First-principles data

MnP-type vanadium monosulfide by DFT-PBEsol => shear modulus 90 GPa, Young's modulus 231 GPa
Ag₃InHfO₅ (space group P31m) by r2SCAN+rVV10 => density 7.90 g/cm³, energy above competing phases 29 meV/atom, cohesive energy 5.00 eV/atom
HfZr₄C₄ (space group C2/c) by DFT-r2SCAN => density 7.55 g/cm³, energy above competing phases 0 meV/atom, cohesive energy 7.59 eV/atom, states at Fermi level 0.27 per eV per atom
titanium diselenide (TiSe₂) (space group R-3m) by r2SCAN+rVV10 => bulk modulus 34 GPa
ZrSe₂S (space group P2₁/m) by r2SCAN+rVV10 => shear modulus 23 GPa, Young's modulus 59 GPa
Sc₆Ir₂B (space group P2₁/c) by DFT-r2SCAN => volume 18.9 Å³ per atom
Li2BaSiO4 (space group P63cm), species: SiO2, start: crystal by DFT-HSE06 => energy to give off solid SiO2 2.11 eV per formula unit of SiO₂, mass that the first step gives off as SiO2 12.3 %
Re6RhB (space group P-6m2) by DFT-r2SCAN => shear modulus 171 GPa, Young's modulus 446 GPa
manganese orthosilicate (Mn₂SiO₄) (space group Fddd) by r2SCAN+U+rVV10 => volume 11.2 Å³ per atom [experimental value: Mn2SiO4 (Pnma): volume 11.62 Å³/atom (diffraction)]
CuMgNi₂O₄ (space group C2/m) by r2SCAN+U => shear modulus 86 GPa, Young's modulus 224 GPa
B2 VMn by DFT-r2SCAN => density 6.68 g/cm³, cohesive energy 4.17 eV/atom, states at Fermi level 0.624 per eV per atom
lithium ozonide (LiO₃) (space group Cmcm) by r2SCAN+rVV10 => theoretical band gap 1.42 eV